First-principles data

Compound & Space group & System & Method & Result & lab value \\
\hline
Br$_{4}$CsCu$_{2}$Tl & I222 & - & PBEsol & bulk modulus 9 GPa & - \\
orthorhombic GdO$_{3}$Sc & - & +2% uniaxial strain along [100] & HSE06 & theoretical band gap 6.04 eV & - \\
As$_{2}$CdSn & P$\bar{4}$m2 & +1.2% biaxial strain in the (001) plane & r2SCAN & theoretical band gap 0.00 eV & unstrained As2CdSn (I-42d): band gap 0.26 eV \\
GaIn$_{2}$N$_{3}$ & P$\bar{3}$m1 & -1% biaxial strain in the (0001) plane & LDA (VWN) & theoretical smallest direct gap 0.745 eV & - \\